DFT results

- tetragonal CO2 (carbon dioxide) [P4_2/mnm], at 3 GPa: DD-RSH-CAM calculated minimum direct band gap 12.70 eV
- hexagonal BTe3O3F15 [P6_3/m], -3% biaxial strain in the (0001) plane: HSE06+D3 calculated minimum direct band gap 6.539 eV, strain energy 5.953 meV atom⁻¹, avg. in-plane stress (+ = tension) -1.746 GPa
- trigonal PbAl2MgO6 [P-3m1]: B3PW91 calculated minimum direct band gap 0.351 eV
- SiSn [P3m1]: GW (G0W0@r2SCAN) calculated minimum direct band gap 0.969 eV
- trigonal BePb5S3Se3 [P3m1]: PBE0 calculated minimum direct band gap 2.423 eV
- In2O3 [Cmc21]: TASK calculated minimum direct band gap 2.734 eV; vs measured: In2O3 (Ia-3): band gap = 2.6 eV
- rhombohedral ZnSnSSe [R3m]: DFT-PBEsol calculated minimum direct band gap 0.968 eV
- InGa6P3As4 [R3m], +1% biaxial strain in the (0001) plane: DFT-PBEsol calculated minimum direct band gap 0.529 eV
- monoclinic Zn2AgCu3Si2Te8 [C2], +1% biaxial strain in the (010) plane, other dimensions held: ωB97X calculated minimum direct band gap 5.125 eV, median of the energy distribution of optical transitions 9.043 eV
- GaInSSe, nanosheet: DFT (LDA) calculated minimum direct band gap 2.128 eV
- monoclinic C8H8N2Se2 [C2/c], at 3 GPa: HSE06+D3(BJ) calculated minimum direct band gap 1.815 eV
- monoclinic C28H18N2O2 [P2_1/c]: optPBE-vdW calculated minimum direct band gap 0.560 eV; vs measured: C28H18N2O2 (P21/c): optical gap = 1.7 eV (film, UV-vis absorption edge)
- rhombohedral NaYO2 (sodium yttrium oxide) [R-3m]: DSH calculated minimum direct band gap 7.445 eV
- BSiAsN4 [R3], on the lattice of BSiPN4: DFT-PBEsol calculated minimum direct band gap 4.617 eV
- orthorhombic Si2N2O (disilicon dinitride oxide) [Cmc2_1]: DFT-HSE06 calculated minimum direct band gap 6.618 eV
- C14H12N2S4 [P-1], at 2 GPa: rVV10 calculated minimum direct band gap 0.730 eV
- N [P63/mmc], -1% biaxial strain in the (0001) plane: HSE06+D3 calculated minimum direct band gap 9.301 eV; vs measured: N2 (Pa-3): optical gap = 8.5 eV (film, 6 K, VUV absorption)
- triclinic C4H4O2 [P-1]: HSE06+D3 calculated minimum direct band gap 5.397 eV
- tetragonal ZnAs2 (zinc diarsenide) [I4_122]: HSEsol calculated minimum direct band gap 1.399 eV; vs measured: ZnAs2 (P21/c): band gap = 1.05 eV (a direct gap, at an unstated temperature, from exciton absorption spectra)
- monoclinic C3H9BrSn [P2_1/m]: vdW-DF-cx calculated minimum direct band gap 4.598 eV
- cubic NiLaLiSi [F-43m]: B3LYP calculated minimum direct band gap 1.685 eV
- trigonal Zn5MgS4Se2 [P3m1]: evGW0@PBEsol calculated minimum direct band gap 2.880 eV
- orthorhombic ZnHg3S2Se2 [Cmm2], -3% uniaxial strain along [100]: DFT-HSE06 calculated minimum direct band gap 0.579 eV
- monoclinic CuLiRbAs [P2_1/m]: GW (G0W0@HSE06) calculated minimum direct band gap 1.667 eV
- tetragonal GaZn2PN4 [I-4]: LDA+U calculated minimum direct band gap 3.139 eV
- monoclinic Zr3Sr2O8 [C2/m], at 12 GPa: MVS calculated minimum direct band gap 4.880 eV
- rhombohedral Cu3LiNa2C6 [R32], on the lattice of Na2LiAu3C6: DFT-HSE06 calculated minimum direct band gap 3.307 eV, median of the energy distribution of optical transitions 7.314 eV
- orthorhombic C2H6Cl5SeTa [Cmc2_1], +2.25% shear strain between [001] and [100]: PBE0 (remark: doubtful: the cell may not be fully relaxed) calculated minimum direct band gap 3.977 eV
- NaBaSrO6At [F-43m]: DD-PBE0 calculated minimum direct band gap 3.430 eV
- orthorhombic Sn2BiNaO6 [Cmm2]: PBE0 calculated minimum direct band gap 4.553 eV
- triclinic C8H7ClO2Ru [P-1], +3% biaxial strain in the (001) plane, other dimensions held: B1WC calculated minimum direct band gap 3.996 eV
- rhombohedral BiFeO3 [R3c], +1.8% shear strain between [1-100] and [11-20]: r2SCAN0 calculated minimum direct band gap 4.783 eV, maximum spin magnetic moment on a single atom 4.154 μB; vs measured: unstrained BiFeO3 (perovskite, R3c): ordered moment = 3.7 μB (for Fe, neutron diffraction)